DFT results

Within rev-vdW-DF2, Sn$_5$ZnO$_6$ in P4mm is found to have a formation energy of -1.39 eV per atom.

sinoite (disilicon dinitride oxide) (-3% biaxial strain in the (010) plane) was studied in DFT (PBEsol), where its theoretical band gap equals 5.31 eV.

SnMgGe$_2$N$_4$ in Cm was studied in DFT (PBEsol), where its hole mass (harmonic mean over directions) equals 0.808 m_e.

Ga$_2$B$_2$N$_3$As in Pmm2 (at 2 GPa) was studied in DFT (r2SCAN) (remark: doubtful), where its hole mass (harmonic mean over directions) equals 0.380 m_e.

Within DFT (r2SCAN), B2 cobalt aluminide in Pm-3m (remark: without LO-TO splitting) is found to have a highest zone-center phonon of 350 cm⁻¹.

Within optB88-vdW, Co in Fm-3m (-1% uniaxial strain along [110]) is found to have a magnetic moment of 1.59 μB per atom. As measured, unstrained Co (close-packed cubic, Fm-3m) has a saturation moment per atom of 1.7 μB.

Within HSE06@PBE, MgZn$_2$O$_3$ in P3m1 is found to have a theoretical smallest direct gap of 3.055 eV. As measured, MgZn2O3 (alloy, P63mc) has a band gap of 3.99 eV (film, optical transmission).

Ni$_3$In$_2$Sb$_2$ in C2/m (+3% biaxial strain in the (001) plane, other dimensions held) was studied in PET-OMat-S (machine-learned potential), where its energy relative to the unstrained cell equals 18.80 meV/atom and its mean in-plane stress, positive in tension equals 5.024 GPa.

Within rev-vdW-DF2, BiCoS$_3$ in P4mm is found to have a volume of 19.8 Å³ per atom.

Within MACE-MPA-0 (machine-learned potential), Sr2ZrSnO6 in P4/mcc is found to have a volume of 14.1 Å³ per atom.

Within DFT (PBE), LaPb$_2$TaO$_6$ in P4/mmm (remark: doubtful: the gap is so narrow that the bands may be crossed or inverted) is found to have a theoretical band gap of 0.09 eV.

Hf$_3$Zr$_2$C$_4$N in Cm was studied in PET-OMat-S (machine-learned potential), where its shear modulus (Hill average) equals 170.3 GPa, its Young's modulus (Hill average) equals 410.6 GPa, its Poisson's ratio (Hill average) equals 0.206, its longitudinal speed of sound in a polycrystal equals 6.681 km/s, its transverse speed of sound in a polycrystal equals 4.067 km/s and its elastic Debye temperature equals 575.1 K.

BaCaHfZrO6 in F-43m was studied in DFT (PBEsol), where its volume equals 14.0 Å³ per atom.

Within GFN1-xTB (tight binding), cubic gallium nitride (remark: without LO-TO splitting) is found to have a highest zone-center phonon of 410 cm⁻¹. As measured, it has a highest zone-centre phonon of 552 cm⁻¹.

ordered ZnSe$_{0.5}$Te$_{0.5}$ in R3m was studied in DFT (LDA) (remark: without LO-TO splitting), where its highest zone-center phonon equals 223 cm⁻¹.

CdZn$_5$S$_3$Se$_3$ in P3m1 (+1.5% shear strain between [1-100] and [11-20]) was studied in optB88-vdW, where its electron effective mass equals 0.11 electron masses.

Within DFT (PBEsol), rock-salt aluminum phosphide (remark: without LO-TO splitting) is found to have a highest zone-center phonon of 245 cm⁻¹. When AlP (F-43m) is measured, the zone-centre TO phonon is 54.6 meV (300 K).

Cd2SeTe in R3m (+1% biaxial strain in the (0001) plane) was studied in DFT (PBE), where its volume equals 33.3 Å³ per atom.

Within GFN1-xTB (tight binding), Ga5Al2NAs6 in Cm (remark: doubtful) is found to have a shear modulus (Hill average) of 25.42 GPa, a Young's modulus (Hill average) of 67.16 GPa, a Poisson's ratio (Hill average) of 0.321, a Vickers hardness (empirical estimate) of 3.838 GPa, a longitudinal speed of sound in a polycrystal of 4.518 km/s and a transverse speed of sound in a polycrystal of 2.319 km/s.

ScPb$_2$SbO$_6$ in Imm2 (-2.4% biaxial strain in the (100) plane, other dimensions held) was studied in AM05, where its hole mass (harmonic mean over directions) equals 0.610 m_e.

Within DFT (r2SCAN), Cs$_3$Sr in Pm-3m (on the lattice of Rb3Sr) is found to have a mean distance to the nearest neighbour of 4.888 Å and a mean distance from the Cs site to its 12 nearest neighbours of 4.888 Å.

Within DFT (PBEsol), scandium aluminate in R32 (R32 order with 88% unlike pairs) is found to have a formation energy of -3.29 eV per atom.

ordered Cd$_{0.2}$Mg$_{0.8}$Se$_{0.2}$Te$_{0.8}$ in R-3m was studied in DFT (LDA) (remark: doubtful), where its density of states within about 0.2 eV of the Fermi level equals 0.129 states/eV per atom.

Within DFT (r2SCAN), CsRbSiBrI$_5$ in Imm2 (+2.4% biaxial strain in the (001) plane) is found to have a theoretical band gap of 0.70 eV.

A 2D sheet of ordered In$_{0.5}$Ga$_{0.5}$S (-1% biaxial strain in its plane) was studied in DFT (PBEsol), where its lowest optical phonon at the zone centre (negative if imaginary) equals 53.78 cm⁻¹.

ZrCoBi in F-43m was studied in WC, where its volume equals 19.4 Å³ per atom.

ordered W$_{0.5}$Mo$_{0.5}$SSe in Pm was studied in PBE+D3(BJ), where its formation energy equals -0.80 eV per atom.

Within DFT (r2SCAN), Ti7C2N5 in C2/m (C2/m order with 48% unlike pairs) is found to have a density of states within about 0.4 eV of the Fermi level of 0.338 states/eV per atom.

RbOs2S6 in Fd-3m (on the lattice of CsOs2S6) was studied in DFT (PBE), where its mean distance to the nearest neighbour equals 2.490 Å and its mean distance from the Rb site to its 6 nearest neighbours equals 3.616 Å.

spinel zirconium(IV) nitride was studied in hybrid DFT (HSE06), where its theoretical smallest direct gap equals 1.775 eV. Experimentally, Zr3N4 (cubic Th3P4 type, I-43d) has a band gap of 1.6 eV (direct; spectroscopy combined with theory, soft X-ray spectroscopy).

Within DFT (PBEsol), Ge$_6$S$_3$Se$_2$Te in P4/mmm (remark: doubtful: it includes the strain energy of another functional's geometry) is found to have a formation energy of -0.22 eV per atom.

ilmenite-type manganese titanate was studied in DFT (r2SCAN) (remark: not the ground state), where its magnetic moment equals 1.00 μB per atom.